[DFT-PBEsol] monoclinic ordered MgGa₀.₅Al₁.₅O₄ (Cm), +0.75% uniaxial strain along [010]: volume per atom = 10.1 Å³ per atom
[DFT-PBE] orthorhombic lead sulfate (PbSO₄) (Pmn2₁): volume per atom = 15.7 Å³ per atom
[PET-OMAD-S (machine-learned potential)] palmierite-type Ba₃Nb₂O₈: volume per atom = 17.1 Å³ per atom; vs measured: volume 17.29 Å³/atom (diffraction)
[rigid-ion Morse (force field)] α-quartz GeO2 (P3221), -1.2% biaxial strain in the (0001) plane: volume per atom = 16.2 Å³ per atom; vs measured: unstrained GeO2 (P3221): volume 13.53 Å³/atom (diffraction)
[GFN1-xTB (tight binding)] rhombohedral ordered Ge₀.₂Sn₀.₈ (R3̄m): volume per atom = 31.8 Å³ per atom
[WC] 2H-silicon carbide (P6₃mc): volume per atom = 10.4 Å³ per atom; vs measured: volume 10.34 Å³/atom (diffraction)
[CHGNet 0.3.0 (machine-learned potential)] trigonal Au₂CuInSn (P3m1), -1.5% biaxial strain in the (11-20) plane: volume per atom = 21.5 Å³ per atom
[PET-MAD-S 1.6 (machine-learned potential)] trigonal HfTi₂MoN₄ (P3m1), at 3 GPa: volume per atom = 9.9 Å³ per atom
[PBE+D3(BJ)] trigonal ordered SnS₀.₅SeTe₀.₅ (P3m1), at 6 GPa: volume per atom = 22.9 Å³ per atom
[PET-OMat-S (machine-learned potential)] Zr2TaTiSi4 (Pm), +3% uniaxial strain along [100]: volume per atom = 16.6 Å³ per atom
[DFT-r2SCAN] monoclinic SnGeScSb₃Te₈ (Pm): volume per atom = 32.1 Å³ per atom
[DFT (LDA)] orthorhombic ordered AgBiSe₁.₅S₀.₅ (Imm2): volume per atom = 22.7 Å³ per atom
[SevenNet-0 (machine-learned potential)] cubic VCo₂Ge (Fm3̄m), at 8 GPa: volume per atom = 11.7 Å³ per atom
[vdW-DF] rhombohedral ZnRuP₂ (R3m): volume per atom = 20.2 Å³ per atom
[rSCAN] cubic Li₆NBr₃ (Fm3̄m), at 8 GPa: volume per atom = 14.8 Å³ per atom; vs measured: Li6NBr3 (Fm-3m) at ambient pressure: volume 17.59 Å³/atom (diffraction)
[rVV10] trigonal ordered W₀.₂₅Mo₀.₇₅Se₀.₅Te₁.₅ (P3m1), -2.4% biaxial strain in the (0001) plane: volume per atom = 24.3 Å³ per atom
[WC] orthorhombic calcium titanate, +0.5% uniaxial strain along [001]: volume per atom = 11.1 Å³ per atom; vs measured: unstrained CaTiO3 (Pnma): volume 11.17 Å³/atom (298 K, diffraction)
[PET-OMat-S (machine-learned potential)] W6C5 (C2/m): volume per atom = 11.0 Å³ per atom
[DFT-PBEsol] monoclinic La₄AgAuCu₂Se₈ (P2), +3% uniaxial strain along [010]: volume per atom = 23.6 Å³ per atom
[PET-OMAD-S (machine-learned potential)] tetragonal ordered CdS₀.₅Se₀.₅ (P4̄m2): volume per atom = 26.4 Å³ per atom
[DFT-PBEsol] antifluorite magnesium plumbide: volume per atom = 27.0 Å³ per atom; vs measured: volume 26.62 Å³/atom (diffraction)
[SevenNet-l3i5+D3(BJ) (machine-learned potential)] trigonal HfSi₃O₈ (P3m1): volume per atom = 19.9 Å³ per atom
[DFT-PBE] rock-salt InN (Fm-3m): volume per atom = 13.0 Å³ per atom; vs measured: InN (P63mc): volume 15.39 Å³/atom (diffraction)
[DFT-PBE] trigonal ordered Ga₂.₅Al₀.₅N₂P (P3m1), -1.5% biaxial strain in the (0001) plane: volume per atom = 14.0 Å³ per atom